Calculated properties

Calculations on Ba2RuHgN (P4/mmm, no. 123) with GGA-PBEsol yield an incompressibility of 64 GPa.

With r²SCAN, we obtain for TiW4 (I4/m) an incompressibility of 267 GPa.

Calculations on Ga3BN3P (Cm, no. 8) with r²SCAN (remark: doubtful: the result may have an error that comes from the set-up or the analysis) yield a mean first-shell distance at the Ga site of 1.988 Å.

With HSE, we obtain for GaBN2 (P3m1, no. 156) a calculated bandgap of 4.78 eV.

Calculations on In4GeBi2Te (I-42m, no. 121) (on the lattice of In4GeSb2Te) with GGA-PBEsol yield an incompressibility of 48 GPa.

With GGA-PBEsol, we obtain for Si3As4 (P-43m, no. 215) (-3% uniaxial strain along [111]) a volume of 20.8 Å³ per atom.

With HSE, we obtain for Al4PNSb2 (I-42m, no. 121) (remark: doubtful: it includes the strain energy of another functional's geometry) a heat of formation of -0.43 eV atom⁻¹.

With r2SCAN+D3(BJ), we obtain for beta-PbO (Pbcm) (+0.8% uniaxial strain along [001]) a volume of 19.4 Å³ per atom. In experiments on unstrained PbO (Pbcm), the volume is 19.30 Å³/atom (diffraction).

With GGA-PBEsol, we obtain for Re3Pt12Cu (P4/mmm, no. 123) a near-Fermi-level density of states (DOS, window half-width ≈ 0.4 eV) of 1.141 states/eV per atom.

Calculations on TaW2MoSe8 (Imm2) with rev-vdW-DF2 yield a near-Fermi-level density of states (DOS, window half-width ≈ 0.4 eV) of 0.344 states/eV per atom.

With WC, we obtain for HgTl2PbBr4 (C2/m, no. 12) an electron band mass of 0.31 m_0.

Calculations on NbZn2Co (P4/mmm, no. 123) with r²SCAN yield a near-Fermi-level density of states (DOS, window half-width ≈ 0.2 eV) of 0.706 states/eV per atom, an average Fermi velocity of 4.305 10⁵ m/s, a G_Hill of 54.87 GPa, an isotropic Young's modulus in the Voigt–Reuss–Hill (VRH) scheme of 148.3 GPa, a single-crystal elastic constant C11 of 210.8 GPa and a single-crystal elastic constant C12 of 186.6 GPa.